DFT results

tetragonal CuPd$_2$V [#123] by BLYP => volume 15 Å³ per atom
Sc2Se [P63mc] by MACE-MPA-0 (machine-learned potential) => volume 23 Å³ per atom
trigonal Cd$_2$HgSe$_6$Zn$_3$ [#156] by MACE-MPA-0+D3(BJ) (machine-learned potential) => volume 26 Å³ per atom
rhombohedral MoN$_3$Ta$_2$ [#155], uniaxial strain ε = -1% along [0001] by HISS => volume 10 Å³ per atom
CsBC [P63/mmc] by r2SCAN+D3(BJ) => volume 15 Å³ per atom
SnGe5C2 [Cmm2], at 6 GPa by PET-OMat-S (machine-learned potential) (remark: doubtful: it relaxed to a cell whose proportions differ from the given one's by over 8%) => volume 18 Å³ per atom
tetragonal Hf$_3$Pd [#123] by LAK => volume 21 Å³ per atom
tetragonal BeGe$_2$MgSb$_4$ [#82] by r2SCAN meta-GGA => volume 28 Å³ per atom
tetragonal Br$_2$Cl$_4$K$_2$Mo [#139] by PET-OMat-S (machine-learned potential) => volume 30 Å³ per atom
Rb2Li2PtO4 [C2/m] by DFT (PBEsol) => volume 13 Å³ per atom
scheelite-type BaMoO$_4$ [#88], biaxially strained by +1.5% in the (001) plane by DFT (PBEsol) => volume 17 Å³ per atom [expt.: unstrained BaMoO4 (I41/a): volume 16.67 Å³/atom (298 K, diffraction)]
tetragonal AsTa [#109] by DFT (PBEsol) => volume 17 Å³ per atom
monoclinic Ba$_3$IrO$_6$ [#12] by DFT (PBEsol) (remark: not the ground state) => volume 16 Å³ per atom
Ta2O5 [Pmmn], +4.5% biaxial strain in the (001) plane by DFT (PBEsol) => volume 15 Å³ per atom [expt.: unstrained Ta2O5 (Pmmm): volume 12.73 Å³/atom (diffraction)]
orthorhombic O$_6$PdPt$_2$Sr [#65] by MACE-MPA-0 (machine-learned potential) => volume 13 Å³ per atom
ZrIrCu [Cmcm], at 5 GPa by DFT (PBEsol) => volume 16 Å³ per atom